First-principles data

We ran DFT (PBEsol) on monoclinic Sc4Au3In intermetallic (C2/m, No. 12) and found that its cell volume per atom is 20 Å3/atom. We ran DFT (PBEsol) on tetragonal NbRh3In2 intermetallic (P4/mmm, No. 123) and found that its cell volume per atom is 16 Å3/atom. We ran r2SCAN meta-GGA on rhombohedral VCo2Si3 (vanadium cobalt silicide) (R3m, No. 160) and found that its cell volume per atom is 13 Å3/atom. When tetragonal Ti5PdSb2 (titanium palladium antimonide) (I4/mcm, No. 140) is calculated with DFT (PBEsol), the cell volume per atom is 17 Å3/atom. When BeCuSeTe (Cc) is calculated with PET-MAD-S 1.6 (machine-learned potential), the cell volume per atom is 21 Å3/atom. When monoclinic VNbO4 (vanadium niobium oxide) (C2/c, No. 15) is calculated with HSE06 hybrid DFT, the cell volume per atom is 10 Å3/atom. We ran DFT (PBEsol) on Zr2B (C2/m) and found that its cell volume per atom is 16 Å3/atom. We ran r2SCAN meta-GGA on orthorhombic W2Mo4RuIr intermetallic (Pmmm, No. 47) and found that its cell volume per atom is 15 Å3/atom. We ran DFT (PBEsol) on Mo2Ir3Pt3 (Pm) and found that its cell volume per atom is 15 Å3/atom. When tetragonal Al2 As2 In1 Sb1 (I-4m2, No. 119) is calculated with DFT (PBEsol), the cell volume per atom is 27 Å3/atom. When orthorhombic Al4 N2 S1 Si1 (Fmm2, No. 42) is calculated with DFT (PBEsol), the cell volume per atom is 15 Å3/atom. When orthorhombic Ni3Al (trinickel aluminide) (Pmmn, No. 59) is calculated with DFT (PBEsol), the cell volume per atom is 11 Å3/atom. When rhombohedral ordered MgZr0.5Ti0.5O3 (R3, No. 146) is calculated with N12, the cell volume per atom is 11 Å3/atom. When trigonal Cd2 Mg1 S1 Te2 (P3m1, No. 156) is calculated with r2SCAN meta-GGA, the cell volume per atom is 31 Å3/atom. When tetragonal Ca5Ag4Zn intermetallic (P4/mmm, No. 123) is calculated with r2SCAN+rVV10, the cell volume per atom is 24 Å3/atom. When orthorhombic Ta2SnSe4 (tantalum tin selenide) (Imm2, No. 44) is calculated with SevenNet-l3i5 (machine-learned potential), the cell volume per atom is 24 Å3/atom. We ran mBEEF on tetragonal Al2 Se1 Te2 (I4_1md, No. 109) and found that its cell volume per atom is 35 Å3/atom. We ran r2SCAN meta-GGA on tetragonal Ba4SnS5 (barium tin sulfide) (I4/m, No. 87) and found that its cell volume per atom is 31 Å3/atom. When ScCr2Te4 (C2/m) is calculated with SevenNet-0 (machine-learned potential), the cell volume per atom is 26 Å3/atom. We ran r2SCAN meta-GGA on tetragonal Hf2ZrCo3 intermetallic (P4/mmm, No. 123) (remark: doubtful) and found that its cell volume per atom is 16 Å3/atom. We ran DFT (PBEsol) on triclinic K1 O4 S1 (P-1, No. 2) and found that its cell volume per atom is 16 Å3/atom. When it is measured, the volume is 14.60 Å³/atom (diffraction). When cubic PdCuAl2 intermetallic (Fm-3m, No. 225) is calculated with DFT (PBEsol), the cell volume per atom is 14 Å3/atom. We ran r2SCAN meta-GGA on orthorhombic Hg3 S1 Te2 (Imm2, No. 44) and found that its cell volume per atom is 32 Å3/atom. When monoclinic ordered CaMo0.5W0.5O4 (P2/c, No. 13) is calculated with r2SCAN meta-GGA, the cell volume per atom is 13 Å3/atom. We ran r2SCAN meta-GGA on hexagonal Co3PtNi3 intermetallic (P6_3/m, No. 176) and found that its cell volume per atom is 11 Å3/atom. When orthorhombic Mg2Y2Cu intermetallic (Ibam, No. 72) is calculated with r2SCAN meta-GGA, the cell volume per atom is 24 Å3/atom. When rhombohedral BaSnO3 (barium metastannate) (R-3, No. 148) is calculated with r2SCAN+D3(BJ), the cell volume per atom is 16 Å3/atom. Experimentally, BaSnO3 (Pm-3m) has a volume of 13.87 Å³/atom (diffraction). We ran PET-OMat-S (machine-learned potential) on WB2 (R-3m) and found that its cell volume per atom is 9 Å3/atom. As measured, WB2 (P6/mmm) has a volume of 8.03 Å³/atom (diffraction). We ran DFT (PBEsol) on trigonal RhPd2In6 intermetallic (P-3m1, No. 164) and found that its cell volume per atom is 21 Å3/atom. We ran PET-MAD-S 1.6+D3(BJ) (machine-learned potential) on monoclinic ordered Sr0.2Ca0.8S (C2/m, No. 12) and found that its cell volume per atom is 24 Å3/atom. When monoclinic CuZnGaSe3 (copper zinc gallium selenide) (Cm, No. 8) is calculated with r2SCAN meta-GGA, the cell volume per atom is 22 Å3/atom. We ran HSE06 hybrid DFT on orthorhombic HfRhZn2 intermetallic (Cmm2, No. 35) and found that its cell volume per atom is 16 Å3/atom.